Simulation summary

Within PBE+D3(BJ), 1T-titanium(IV) selenide in P-3m1, no. 164 (+1% equibiaxial strain in (0001)) is found to have an atomic volume of 20.8 A^3/atom. Experiment gives unstrained TiSe2 (P-3m1) a volume of 21.80 Å³/atom (diffraction).
B2 Mg1 O6 Sr2 in C2/m, no. 12 (-1.5% equibiaxial strain in (010)) was studied in MACE-MPA-0 (machine-learned potential), where its atomic volume equals 11.5 A^3/atom. Measurements on unstrained B2 Mg1 O6 Sr2 (C2/m) find a volume of 11.35 Å³/atom (113 K, diffraction).